{"compound": "Al3Si5N9O", "space_group": "Pbcm, #57", "method": "DFT-LDA", "calculated smallest direct gap [eV]": 1.616}
{"compound": "NaLiV2Se3S", "space_group": "C2/m", "system": "-1.5% biaxial strain in the (001) plane", "method": "r2SCAN+D3(BJ)", "calculated smallest direct gap [eV]": 0.664}
{"compound": "Y3ScO6", "space_group": "R-3, #148", "system": "under 4 GPa pressure", "method": "HSE06 hybrid DFT", "calculated smallest direct gap [eV]": 6.350}
{"compound": "K4TlInCl6", "space_group": "C2/m, #12", "method": "DFT (PBEsol)", "calculated smallest direct gap [eV]": 3.330}
{"compound": "In4Ga2Se5S", "space_group": "P3m1, #156", "system": "under 2 GPa pressure", "method": "DFT-LDA", "calculated smallest direct gap [eV]": 0.269}
{"compound": "α-krypton difluoride", "system": "under 1 GPa pressure", "method": "DD-r2SCANH", "calculated smallest direct gap [eV]": 8.214}
{"compound": "Ge2Sn3S6Se4", "space_group": "P3m1, #156", "method": "HSE06+D3(BJ)", "calculated smallest direct gap [eV]": 1.446}
{"compound": "HfZrTi2O8", "space_group": "Cm, #8", "system": "biaxially strained by -2.4% in the (001) plane", "method": "GLLB-SC", "calculated smallest direct gap [eV]": 5.258}
{"compound": "GaNbF8", "space_group": "Cmmm", "method": "DD-RSH-CAM", "calculated smallest direct gap [eV]": 9.041, "median of the optical transition energies [eV]": 16.92}
{"compound": "Pb2Cd3SnSe6", "space_group": "P3m1, #156", "method": "M11", "calculated smallest direct gap [eV]": 4.496, "median of the optical transition energies [eV]": 7.066}
{"compound": "bcc sulfur hexafluoride", "system": "under 4 GPa pressure", "method": "GW (G₀W₀@HSE06)", "calculated smallest direct gap [eV]": 13.36}
{"compound": "SO2 (sulfur dioxide)", "space_group": "Aea2, #41", "system": "under 2 GPa pressure", "method": "DD-PBE0", "calculated smallest direct gap [eV]": 6.976}
{"compound": "Cl (chlorine)", "space_group": "Cmce, #64", "system": "under 3 GPa pressure", "method": "r2SCAN+D3(BJ)", "calculated smallest direct gap [eV]": 2.647}
{"compound": "Sr2BiI", "space_group": "R-3m, #166", "method": "GW (G₀W₀@HSE06)", "calculated smallest direct gap [eV]": 2.004}
{"compound": "BNH2", "space_group": "P43212, #96", "system": "under 0.5 GPa pressure", "method": "rVV10", "calculated smallest direct gap [eV]": 5.097}
{"compound": "PbMg3SeTe3", "space_group": "Pmm2, #25", "method": "HSE06 hybrid DFT", "calculated smallest direct gap [eV]": 2.485}
{"compound": "α-N", "space_group": "Pa-3", "system": "at 1.5 GPa", "method": "HSE06+D3", "remark": "doubtful: the pseudopotential, basis or grid may have caused an error", "calculated smallest direct gap [eV]": 9.274, "orientationally averaged effective hole mass (harmonic average) [m₀]": 7.873, "experiment": "N2 (Pa-3): optical gap = 8.5 eV (film, 6 K, VUV absorption)"}
{"compound": "ordered GeS1.5Se0.5", "space_group": "Cm, #8", "method": "evGW0@r2SCAN", "calculated smallest direct gap [eV]": 3.841}
{"compound": "ZnS (zinc sulfide)", "space_group": "I4/m, #87", "method": "HSE06 hybrid DFT", "calculated smallest direct gap [eV]": 3.295, "experiment": "ZnS (sphalerite, F-43m): band gap = 3.8 eV (p-type)"}
{"compound": "LiLuH4", "space_group": "I41/a, #88", "method": "DD-r2SCANH", "calculated smallest direct gap [eV]": 4.730, "median of the optical transition energies [eV]": 8.618}
{"compound": "AlB2N2As", "space_group": "P3m1, #156", "method": "DFT-LDA", "remark": "doubtful: the gap is so narrow that the bands may be crossed or inverted", "calculated smallest direct gap [eV]": 0.251}
{"compound": "Na2CrO4", "space_group": "R-3", "method": "DFT (PBEsol)", "calculated smallest direct gap [eV]": 2.950}
{"compound": "C6Cl6", "space_group": "P21/c", "method": "r2SCAN+D3(BJ)", "calculated smallest direct gap [eV]": 3.632}
{"compound": "Sn3Br2I4", "space_group": "P-3m1, #164", "method": "HSE06 hybrid DFT", "calculated smallest direct gap [eV]": 2.246}
{"compound": "CSe2 (carbon diselenide)", "space_group": "Cmce, #64", "method": "HSE06+D3(BJ)", "calculated smallest direct gap [eV]": 2.866, "median of the optical transition energies [eV]": 4.323}
{"compound": "double perovskite strontium aluminum tantalate", "space_group": "Fm-3m, #225", "method": "HSE06 hybrid DFT", "calculated smallest direct gap [eV]": 4.796, "median of the optical transition energies [eV]": 10.63}
{"compound": "CH7N7O4", "space_group": "Pc, #7", "method": "HSE06+D3", "calculated smallest direct gap [eV]": 3.940}
{"compound": "KBe2F5", "space_group": "C2", "system": "-0.5% uniaxial strain along [001]", "method": "mBJ", "calculated smallest direct gap [eV]": 12.36}
{"compound": "Mg2TiO4 (magnesium orthotitanate)", "space_group": "P-3m1, #164", "method": "BLYP", "calculated smallest direct gap [eV]": 4.560}
{"compound": "Al2IBr", "space_group": "C2/m", "system": "on the lattice of Ga2IBr", "method": "GW (G₀W₀@PBEsol)", "calculated smallest direct gap [eV]": 1.514}
{"compound": "CH6N4O4", "space_group": "P21/c, #14", "system": "under 2 GPa pressure", "method": "r2SCAN+D4", "calculated smallest direct gap [eV]": 2.570}
{"compound": "Na2MnSiSe4", "space_group": "P-4, #81", "system": "biaxially strained by +1% in the (100) plane", "method": "GW (G₀W₀@r2SCAN)", "calculated smallest direct gap [eV]": 3.176}